When ScRuSi [Pnma] is calculated with r²SCAN, the incompressibility is 162 GPa.
When InSb2Se [C2/m, #12] is calculated with r2SCAN+rVV10, the incompressibility is 17 GPa.
When KCeAuS3 [Cmcm, #63] is calculated with r2SCAN+rVV10, the incompressibility is 36 GPa.
When orthorhombic perovskite LaScO3 is calculated with r²SCAN, the incompressibility is 167 GPa.
We ran r2SCAN+U on NaV3(SO4)2(OH)6 [R-3m] and found that its incompressibility is 61 GPa.
We ran r²SCAN on ordered ScSe0.2S0.8 [R-3m, #166] and found that its incompressibility is 102 GPa.
When olivine MgFeSiO4 is calculated with r2SCAN+U, the incompressibility is 137 GPa.
We ran r²SCAN on Ba3SrZn2W2O12 [R3m] and found that its incompressibility is 145 GPa.
When Ba2MgCoCr2F14 [C2/c, #15] is calculated with r2SCAN+U, the incompressibility is 72 GPa.
We ran r²SCAN on TaV3Ga2C2 [P3m1, #156] and found that its incompressibility is 191 GPa.
When CdHfN2 [P3m1] is calculated with r²SCAN, the incompressibility is 181 GPa.
When ZrNbTe4 [C2/m] is calculated with r²SCAN, the incompressibility is 21 GPa.
We ran r2SCAN+rVV10 on SbTe3 [P4/mmm] and found that its incompressibility is 58 GPa.
When Sr2CuF6 [Cmce, #64] is calculated with r2SCAN+U, the incompressibility is 73 GPa.
We ran r²SCAN on NdPd3Se4 [Pm-3n, #223] and found that its incompressibility is 95 GPa.
We ran r²SCAN on CuMnBr4 [I-4, #82] and found that its incompressibility is 7 GPa.
We ran r²SCAN on LiTiIrAl [F-43m, #216] and found that its incompressibility is 153 GPa.
We ran r2SCAN+U on elpasolite K2NaCuF6 and found that its incompressibility is 53 GPa.
We ran GGA-PBEsol on Ba2PtAl [R3m, #160] and found that its incompressibility is 18 GPa.
When MgGaVO4 [P4_122, #91] is calculated with r2SCAN+U, the incompressibility is 193 GPa.
We ran r²SCAN on LaCoN3 [C2/m, #12] and found that its incompressibility is 81 GPa.
When Y3ZrN4 [R-3m] is calculated with r²SCAN, the incompressibility is 192 GPa.
When V5O6(BO3) [Cmc2_1, #36] is calculated with r2SCAN+U, the incompressibility is 134 GPa.
We ran r2SCAN+rVV10 on AuScS2 [R-3m] and found that its incompressibility is 74 GPa.
When Zr2Be2Tl [P4/mbm, #127] is calculated with r²SCAN, the incompressibility is 116 GPa.
When NaSrHfTaO6 [Pc, #7] is calculated with r²SCAN, the incompressibility is 153 GPa.
When ordered In0.125Al0.875As [F-43m, #216] is calculated with r²SCAN, the incompressibility is 73 GPa.
When Sc2UO6 [P4_2/mnm, #136] is calculated with r²SCAN, the incompressibility is 170 GPa.
When NaRh6As4 [P-6m2, #187] is calculated with r²SCAN, the incompressibility is 181 GPa.
When O'3-NaNiO2 [C2/m, #12] is calculated with r2SCAN+U, the incompressibility is 126 GPa. As measured, it has a bulk modulus of 119.6 GPa (monoclinic Jahn-Teller distorted layered, 290 K, high-pressure neutron powder diffraction).
When ZrTiC [Imma] is calculated with r²SCAN, the incompressibility is 137 GPa.
We ran GGA-PBEsol on cuprostibite (Cu2Sb) and found that its incompressibility is 110 GPa.